Benchmark for YbAu3Al7 (R-3c)

Volume: expt.: 17.85 Å³/atom (diffraction) | calculated: DFT (r2SCAN) 17.86 Å³/atom